ScInTe2 [P-3m1]; PBEsol; elastic constant C13 25.72 GPa; elastic constant C33 68.34 GPa; elastic constant C44 23.78 GPa; Poisson's ratio (Hill average) 0.272; longitudinal speed of sound in a polycrystal 3.290 km/s; transverse speed of sound in a polycrystal 1.842 km/s
IrGe [No. 62]; HSE06; elastic Debye temperature 273.9 K [lab value: Debye temperature = 158 K (orthorhombic MnP-type, ceramic, calorimetric, low-temperature specific heat fit below 6 K)]
In$_{3}$Sb$_{2}$As [No. 139]; MN15-L; density of states within about 0.2 eV of the Fermi level 0.563 states/eV per atom
NbGe [No. 71], +1.5% [100] uniaxial strain; r²SCAN; longest distance from Ge to its first shell of neighbours 2.708 Å; mean transverse strain -0.310 %